{"compound": "AlHfPtPd", "space_group": "F-43m", "method": "TM", "calculated band gap [eV]": 0.0}
{"compound": "Ba₂AsCl", "space_group": "No. 123", "method": "rSCAN", "enthalpy of formation [eV/atom]": -1.9}
{"compound": "Cs₃Ag₃P₂", "space_group": "No. 166", "method": "DD-RSH-CAM", "calculated band gap [eV]": 2.5}
{"compound": "Sc2GaAlN4", "space_group": "P3m1", "method": "DFT-PBEsol", "directional harmonic mean hole mass ⟨1/mh*⟩⁻¹ [m_0]": 3.227, "Voigt–Reuss–Hill shear modulus [GPa]": 63.14, "Young's modulus (Voigt–Reuss–Hill average) [GPa]": 167.9, "elastic constant C11 [GPa]": 267.2, "elastic constant C12 [GPa]": 117.4}
{"compound": "GeSi₂", "space_group": "No. 119", "system": "under uniaxial strain of +2.4% in the [001] direction", "method": "HLE16", "calculated band gap [eV]": 1.3}
{"compound": "LaO₂", "space_group": "No. 12", "method": "DFT-PBEsol", "lattice parameter a [Å]": 6.747, "unit cell dimension b [Å]": 4.094, "cell length c [Å]": 6.606, "ρ [g/cm^3]": 6.278, "mean nearest-neighbour distance [Å]": 2.085, "lattice parameter β (conventional cell) [°]": 97.68}
{"compound": "Cu2CdSiSe4", "space_group": "Pmn21", "system": "+2% uniaxial strain along [010]", "method": "DFT-HSE06", "lowest optical phonon frequency at Γ (imaginary shown as negative) [cm-1]": 43.91}
{"compound": "Y₂RuSi", "space_group": "No. 123", "system": "constrained to the Y₂RuAl lattice", "method": "DFT-r2SCAN", "electron-phonon resistivity at 300 K [uOhm cm]": 18}
{"compound": "BaAg₂SiSe₄", "space_group": "No. 121", "method": "PET-OMAD-S (machine-learned potential)", "remark": "without LO-TO splitting", "maximum zone-center phonon frequency (no LO-TO splitting) [cm-1]": 400}
{"compound": "Ca₂PdSe", "space_group": "No. 166", "method": "DFT (LDA)", "calculated band gap [eV]": 0.4}
{"compound": "Zr₂CuZn", "space_group": "No. 123", "method": "HSE12s", "lowest optical phonon frequency at Γ (imaginary shown as negative) [cm-1]": 116.5}
{"compound": "Sn₃Se₄Te₂", "space_group": "No. 156", "method": "rVV10", "elastic constant C33 [GPa]": 22.32, "elastic constant C44 [GPa]": 7.06, "Poisson's ratio from the Hill-averaged bulk and shear moduli": 0.368}
{"compound": "NiZn3", "space_group": "I4/mmm", "method": "WC", "electronic DOS in a window of about ±0.2 eV centered on the Fermi energy [states/eV per atom]": 0.283, "avg. Fermi velocity vF [10⁵ m/s]": 8.015}
{"compound": "MgZnO₂", "space_group": "No. 123", "system": "under uniaxial strain of +1% in the [110] direction", "method": "DFT-HSE06", "calculated Eg^dir [eV]": 4.607, "measured": "MgZnO2 (alloy, P63mc): band gap 4.5 eV (film)"}
{"compound": "InSnS₃", "space_group": "No. 162", "method": "r²SCAN+rVV10", "volume per atom [Å³ per atom]": 25}
{"compound": "NaYAs2O7", "space_group": "C2", "system": "-1% uniaxial strain along [100]", "method": "DFT-r2SCAN", "remark": "doubtful: two programs disagree under PBEsol", "minimum distance from As to its nearest neighbors [Å]": 1.663, "longest As bond length in the first coordination shell [Å]": 1.753}
{"compound": "AgNa₂LaI₆", "space_group": "No. 146", "method": "DFT-r2SCAN", "lowest optical phonon frequency at Γ (imaginary shown as negative) [cm-1]": 29.61, "average electronic part of the relative permittivity": 3.967, "long-wavelength refractive index n∞ averaged over polarisation directions": 1.992, "refractive index difference ne − no": 0.021}
{"compound": "CdSn₃Se₄", "space_group": "No. 123", "method": "PET-OMat-S (machine-learned potential)", "volume per atom [Å³ per atom]": 27}
{"compound": "Ti₃Zn₂Ga", "space_group": "No. 123", "system": "+0.75% (001) biaxial strain", "method": "HISS", "lowest optical phonon frequency at Γ (imaginary shown as negative) [cm-1]": 103.7}
{"compound": "MgZn₃S₄", "space_group": "No. 38", "method": "r²SCAN-L", "enthalpy of formation [eV/atom]": -1.1}
{"compound": "Ni2Cd3", "space_group": "P-3m1", "system": "on the lattice of Pd2Cd3", "method": "DFT-HSE06", "electronic DOS in a window of about ±0.2 eV centered on the Fermi energy [states/eV per atom]": 0.405}
{"compound": "Mg2GeO4", "space_group": "Fd-3m", "system": "+1.5% uniaxial strain along [001]", "method": "HISS", "lowest optical phonon frequency at Γ (imaginary shown as negative) [cm-1]": 213.0}
{"compound": "Ir₂InSn", "space_group": "No. 123", "method": "DFT (LDA)", "electronic DOS in a window of about ±0.2 eV centered on the Fermi energy [states/eV per atom]": 0.269}
{"compound": "Mo2RuIr5Al4", "space_group": "I4/mmm", "method": "PBEsol+DMFT", "maximum PM-phase persistent d-shell moment [μB]": 0.092, "largest equal-time local magnetic moment of any d shell [μB]": 1.772, "mass enhancement factor": 1.072}
{"compound": "CsLiZnO₂", "space_group": "No. 156", "method": "DFT-PBEsol", "enthalpy of formation [eV/atom]": -1.5}
{"compound": "CoAlSi", "space_group": "No. 216", "method": "DFT-r2SCAN", "volume per atom [Å³ per atom]": 14}
{"compound": "TiNbCo4Al2", "space_group": "Pmm2", "method": "DFT-PBEsol", "compression modulus [GPa]": 188}
{"compound": "Mg₂BC₂", "space_group": "No. 139", "method": "MS-B86bl", "enthalpy of formation [eV/atom]": 0.1}
{"compound": "w-BN", "system": "+2.25% shear deformation between [11̄00] and [112̄0]", "method": "optPBE-vdW", "lowest optical phonon frequency at Γ (imaginary shown as negative) [cm-1]": 472.6}
{"compound": "AlAsO₄", "space_group": "No. 82", "system": "+3% (001) biaxial strain, out-of-plane dimension fixed", "method": "HSE06+BSE", "Eb (lowest direct exciton) [eV]": 1.933, "optical gap (lowest bright exciton) [eV]": 5.358, "refractive index at λ = 589 nm from the Bethe–Salpeter equation": 1.571, "measured": "unstrained AlAsO4 (trigonal, P3121): refractive index 1.596 (at 589.6 nm)"}
{"compound": "Mo₃C₂", "space_group": "No. 167", "method": "MACE-MPA-0 (machine-learned potential)", "volume per atom [Å³ per atom]": 12}
{"compound": "La₂PtCuC", "space_group": "No. 123", "method": "HISS", "electronic DOS in a window of about ±0.2 eV centered on the Fermi energy [states/eV per atom]": 0.634}